Computed values

At the MACE-MPA-0 (machine-learned potential) level, Nb2Ru2C3 (C2/m) shows a bulk modulus B of 214 GPa.

According to MACE-MPA-0 (machine-learned potential), Sn2Zr (P6422) has a bulk modulus B of 90 GPa.

At the SevenNet-0 (machine-learned potential) level, Ga2HgMnSr (P4/mmm) shows a bulk modulus B of 45 GPa.

At the DFT-PBEsol level, AgNa2KO2 (I4/mmm) shows a bulk modulus B of 41 GPa.

According to PET-OMat-S (machine-learned potential), Zn3HgSe3Te (P3m1) has a bulk modulus B of 47 GPa.

At the DFT-PBEsol level, NbTaPbBaO6 (F-43m) shows a bulk modulus B of 194 GPa.

According to DFT (LDA), RuSi2 (P4/mmm) has a bulk modulus B of 197 GPa.

At the MACE-MPA-0 (machine-learned potential) level, In2Cu3 (P-3m1) shows a bulk modulus B of 80 GPa.

At the DFT (r2SCAN) level, TaVO4 (Pmc21) shows a bulk modulus B of 103 GPa.

According to DFT-PBEsol, lanthanum aluminium oxide (Imma) (in the unit cell of LaVO3) has a bulk modulus B of 148 GPa. As measured, unstrained LaAlO3 (R-3c) has a bulk modulus of 195.8 GPa (average of Carpenter et al.'s measured elastic constants).

According to PET-OMat-S (machine-learned potential), FeLuSi (P4/nmm) has a bulk modulus B of 99 GPa.

At the DFT (r2SCAN) level, AlAg2 (I4/mmm) shows a bulk modulus B of 110 GPa.

At the PET-OMAD-S (machine-learned potential) level, In6NSb5 (Pmm2) shows a bulk modulus B of 46 GPa.

At the DFT (r2SCAN) level, Zn4IrMn (Immm) (remark: not the ground state) shows a bulk modulus B of 147 GPa.

According to hybrid DFT (HSE06), AgCsO (I4/mmm) has a bulk modulus B of 23 GPa.

According to DFT-PBEsol, AlCr2TaC2 (P63/mmc) has a bulk modulus B of 184 GPa.

At the DFT-PBEsol level, calcium metaniobate (C2/m) shows a bulk modulus B of 100 GPa.

According to hybrid DFT (HSE06), Li4NiN2 (Immm) (remark: not the ground state) has a bulk modulus B of 53 GPa.

At the rVV10 level, Sr2SeI2 (R-3m) (on the lattice of Sr2TeI2) shows a bulk modulus B of 10 GPa.

According to HSEsol, CdNi2Sc3 (P4/mmm) has a bulk modulus B of 97 GPa.

According to DFT (r2SCAN), Ta2RhPt (Cmmm) has a bulk modulus B of 262 GPa.

According to PET-OMAD-S (machine-learned potential), WTa2SiC4 (P3m1) has a bulk modulus B of 225 GPa.

At the PET-OMAD-S (machine-learned potential) level, Nb3Mo5 (P4/mmm) shows a bulk modulus B of 218 GPa.

At the DFT-PBEsol level, VNa3Te4 (I-43m) shows a bulk modulus B of 20 GPa.

At the DFT (r2SCAN) level, Ba3GeAlSn2 (Imm2) shows a bulk modulus B of 34 GPa.

At the MACE-MPA-0+D3(BJ) (machine-learned potential) level, ZnCd3S3Se (Amm2) shows a bulk modulus B of 57 GPa.

According to DFT-PBEsol, CoRhAs2 (P-3m1) has a bulk modulus B of 184 GPa.

According to SevenNet-0 (machine-learned potential), Pd18V2MgLi3 (I4mm) has a bulk modulus B of 130 GPa.

At the SevenNet-l3i5 (machine-learned potential) level, Sn4C2TeSe (P-6m2) (remark: doubtful: it relaxed to a cell whose proportions differ from the given one's by over 8%) shows a bulk modulus B of 49 GPa.

According to PET-OMat-S (machine-learned potential), AgNiCr2 (P4/mmm) has a bulk modulus B of 189 GPa.

According to SOGGA11, BaAu2 (P6/mmm) has a bulk modulus B of 37 GPa.

According to DFT (r2SCAN), CdHgTe2 (P63mc) has a bulk modulus B of 40 GPa.